Simulation summary

MgZn3O4 (P-43m)
functional: HSE06 hybrid DFT
mean atomic volume: 11.9 Å^3/atom

B5Bi2As2Sb (R3m), (0001) biaxial strain, ε = +1%
functional: MACE-MPA-0 (machine-learned potential)
remark: without LO-TO splitting
highest-frequency Γ mode without LO–TO splitting: 495 cm⁻¹

monoclinic BaBiO3 (C2/m)
functional: SevenNet-l3i5 (machine-learned potential)
mean atomic volume: 17.2 Å^3/atom
experimental value: volume 16.35 Å³/atom (diffraction)

MgPb3SnTe5 (R3m)
functional: GGA-PBEsol
remark: doubtful
electron effective mass m*: 0.17 m₀

Be2Zn2TeS3 (Cm)
functional: GGA-PBEsol
remark: doubtful
electron effective mass m*: 0.26 m₀

PoGa2S4 (I4/m)
functional: r2SCAN meta-GGA
hole effective mass (harmonic mean over directions): 0.953 m₀

Ca2LuS3 (P-3m1)
functional: optB88-vdW
remark: without LO-TO splitting
highest-frequency Γ mode without LO–TO splitting: 311 cm⁻¹

ordered Zr0.5Hf1.5Ta (P4/mmm)
functional: GGA-PBEsol
mean atomic volume: 20.1 Å^3/atom

BaSr3Co2Pd2N2 (Fmmm), (010) biaxial strain, ε = +0.5%
functional: r2SCAN meta-GGA
calculated E_gap: 0.00 eV

Zr2PdAl2 (P4/mbm)
functional: AM05
calculated E_gap: 0.00 eV

Pb6S2Se3Te (C2/m)
functional: PET-OMat-S (machine-learned potential)
B_0: 39 GPa

Hf4BN3 (Pm-3m)
functional: PET-OMAD-S (machine-learned potential)
B_0: 235 GPa

AlClBr2 (P1)
functional: HSE06+D3(BJ)
E_f: -1.54 eV per atom

Ti2PtPdGa2 (P-6m2)
functional: vdW-DF3-opt1
electronic DOS in a window of about ±0.2 eV centered on the Fermi energy: 0.628 states/eV per atom

CdZnSSe (Pmm2)
functional: PBE0
calculated E_g (direct): 2.654 eV
experimental value: Cd0.5Zn0.5S0.5Se0.5 (wurtzite, P63mc): band gap 2.43 eV (film, 300 K, optical transmission)

HfSnS4 (Pnc2)
functional: MS-B86bl
remark: doubtful: the gap is so narrow that the bands may be inverted
hole effective mass (harmonic mean over directions): 0.366 m₀